Computed values

crystal	symmetry	system	expt.	functional	remark	result
MoPt2Au	P4/mmm	-	-	HSE06	-	density of states within about 0.2 eV of the Fermi level 0.436 states/eV per atom; mean Fermi velocity 6.213 10⁵ m/s; shear modulus (Hill average) 81.38 GPa; Young's modulus (Hill average) 218.4 GPa; elastic constant C11 377.1 GPa; elastic constant C12 133.2 GPa
cubic potassium tantalate	-	initial structure: P4mm	volume 12.69 Å³/atom (298 K, diffraction)	PET-OMAD-S (machine-learned potential)	-	volume 12.7 Å³ per atom
KBeP	P63/mmc	-	-	PBEsol	doubtful	static permittivity 9.6
PSeCl	P3m1	in the AsSeCl lattice	-	rVV10	-	lowest optical phonon at the zone centre (negative if imaginary) 51.46 cm⁻¹
Sc2Te2S	R-3m	-	-	vdW-DF-cx	doubtful: it includes the strain energy of another functional's geometry	energy of formation -1.49 eV per atom
SrRhAl6	P4/mmm	-	-	PBEsol	without LO-TO splitting	top optical phonon 390 cm⁻¹
MgAg2SiTe4	I-4	-	-	r2SCAN+rVV10	-	volume 30.8 Å³ per atom
Nb2Si	I4/mcm	in the Zr2Si lattice	-	LDA	-	density of states within about 0.2 eV of the Fermi level 0.743 states/eV per atom
huanzalaite (magnesium tungstate)	-	-	refractive index 2.0478 (at 633 nm, middle principal value, prism coupler)	r2SCAN	-	lowest optical phonon at the zone centre (negative if imaginary) 97.70 cm⁻¹; mean electronic relative permittivity 4.101; long-wavelength refractive index (mean over directions) 2.025
In3AlN3As	Cm	-	-	PBEsol	-	volume 16.5 Å³ per atom
HgSnSe	Cmme	+2% equibiaxial strain in (001)	-	SCAN+rVV10	-	theoretical band gap 0.00 eV
Zr4IrGa	I422	-	-	HSE06	-	energy of formation -0.59 eV per atom